Calculated properties

[r2SCAN] Rb8Hf4AsF21 (P3m1): volume = 19.1 Å³ per atom
[r2SCAN] LuAg4 (I4/m): volume = 18.6 Å³ per atom [experiment: volume 18.50 Å³/atom (diffraction)]
[r2SCAN] monoclinic IrP (P2_1/c), spin-unpolarized: volume = 14.6 Å³ per atom
[r2SCAN+rVV10] triclinic Pb2HgI6 (P-1): volume = 41.5 Å³ per atom